- In₂Ga₃AlN₆ (P3m1, #156): PBEsol shear sound speed (polycrystalline) 3.634 km/s, Debye temperature from elastic constants 519.8 K
- Hf₃ZrO₈ (P1̄, #2), P1̄ ordering, 46% unlike pairs: MACE-MPA-0 (machine-learned potential) shear sound speed (polycrystalline) 3.179 km/s, Debye temperature from elastic constants 463.6 K
- LiPSe₂ (Cc, #9): PBE shear sound speed (polycrystalline) 1.914 km/s, Debye temperature from elastic constants 224.9 K
- TcN (Pm-3m): PBE shear sound speed (polycrystalline) 4.399 km/s, Debye temperature from elastic constants 658.1 K
- o-hafnium(IV) oxide (Pca2₁, #29): PBE shear sound speed (polycrystalline) 3.203 km/s, Debye temperature from elastic constants 471.7 K; vs lab value: HfO2 (P21/c): Debye temperature 484 K (polycrystal, from elastic constants, from sonic-resonance elastic moduli)
- LuScSi₂O₇ (C2, #5): PBE shear sound speed (polycrystalline) 3.765 km/s, Debye temperature from elastic constants 542.7 K
- CrB-type ThRh: PBEsol shear sound speed (polycrystalline) 1.331 km/s, Debye temperature from elastic constants 159.5 K
- Ga₂AlPAs₂ (I4̄m2, #119): PBEsol shear sound speed (polycrystalline) 3.187 km/s, Debye temperature from elastic constants 376.7 K
- α-aluminium: r²SCAN shear sound speed (polycrystalline) 3.838 km/s, Debye temperature from elastic constants 508.2 K; vs lab value: transverse speed of sound 3.04 km/s (298 K), Debye temperature 420 K (fcc, approximate)
- elemental silicon-III: GFN1-xTB (tight binding) shear sound speed (polycrystalline) 4.209 km/s, Debye temperature from elastic constants 511.5 K; vs lab value: Debye temperature 517 K (polycrystal, calorimetric, low-temperature heat capacity); Si (Fd-3m): transverse speed of sound 5.33 km/s
- SiGe (C2/m, #12): PBEsol shear sound speed (polycrystalline) 3.792 km/s, Debye temperature from elastic constants 450.6 K
- Ge₅Si₉ (R3m, #160): PBE shear sound speed (polycrystalline) 4.116 km/s, Debye temperature from elastic constants 486.6 K
- Zn₂PbBi (Pm, #6): PBEsol shear sound speed (polycrystalline) 1.461 km/s, Debye temperature from elastic constants 171.4 K
- HgCdSeTe (I4̄m2, #119): PET-OMat-S (machine-learned potential) shear sound speed (polycrystalline) 1.460 km/s, Debye temperature from elastic constants 151.4 K
- B3N2P (Imm2): GFN1-xTB (tight binding) shear sound speed (polycrystalline) 8.417 km/s, Debye temperature from elastic constants 1392 K
- MgLiP (Pnma, #62): PBE shear sound speed (polycrystalline) 4.235 km/s, Debye temperature from elastic constants 555.5 K
- Pb2SSe (Imma): PET-OMAD-S (machine-learned potential) shear sound speed (polycrystalline) 1.721 km/s, Debye temperature from elastic constants 190.5 K
- Al₄PAs₂Sb (I4̄2m, #121): PBEsol shear sound speed (polycrystalline) 3.233 km/s, Debye temperature from elastic constants 373.1 K
- LaVMo₂ (P2/m, #10): PBEsol shear sound speed (polycrystalline) 1.769 km/s, Debye temperature from elastic constants 222.1 K
- LiZnN (lithium zinc nitride) (P2₁/c, #14): PBEsol shear sound speed (polycrystalline) 3.253 km/s, Debye temperature from elastic constants 482.9 K
- GeSi₇ (Pmm2, #25): GFN1-xTB (tight binding) shear sound speed (polycrystalline) 4.232 km/s, Debye temperature from elastic constants 498.3 K
- B4 zinc monoxide: PBE+D3(BJ) shear sound speed (polycrystalline) 2.638 km/s, Debye temperature from elastic constants 386.1 K; vs lab value: transverse speed of sound 2.945 km/s (300 K), Debye temperature 416 K
- Fe₂Ni (Cmcm, #63): MEAM (force field) (remark: doubtful: it relaxed to a cell whose proportions differ from the given one's by over 8%) shear sound speed (polycrystalline) 2.445 km/s, Debye temperature from elastic constants 362.1 K; vs lab value: Fe2Ni (alloy, Fm-3m): Debye temperature 372.7 K (from elastic constants, from ultrasonic elastic constants at 298 K)
- Tl₂TiF₆ (P3̄m1, #164): PBE (remark: doubtful) shear sound speed (polycrystalline) 0.909 km/s, Debye temperature from elastic constants 118.0 K
- Na2YTe2F (Cmmm): PBEsol shear sound speed (polycrystalline) 2.229 km/s, Debye temperature from elastic constants 243.9 K
- NiAl (nickel monoaluminide) (P4/mmm, #123), using the TiAl cell parameters: PBE shear sound speed (polycrystalline) 2.241 km/s, Debye temperature from elastic constants 290.6 K
- InGaAlN3 (Cm): r²SCAN shear sound speed (polycrystalline) 4.068 km/s, Debye temperature from elastic constants 584.8 K
- CuCoAl (Pmmm, #47): PBE shear sound speed (polycrystalline) 3.228 km/s, Debye temperature from elastic constants 441.5 K
- YSb (yttrium monoantimonide) (F4̄3m, #216): PBEsol shear sound speed (polycrystalline) 0.716 km/s, Debye temperature from elastic constants 70.97 K
- MgGa₂O₄ (magnesium gallium oxide) (R3m, #160): PBE shear sound speed (polycrystalline) 3.926 km/s, Debye temperature from elastic constants 592.6 K
- InLi₇O₄ (C2/m, #12): PBE shear sound speed (polycrystalline) 2.106 km/s, Debye temperature from elastic constants 299.5 K
- wurtzite boron monophosphide: PBE shear sound speed (polycrystalline) 7.428 km/s, Debye temperature from elastic constants 1066 K; vs lab value: BP (F-43m): Debye temperature 985 K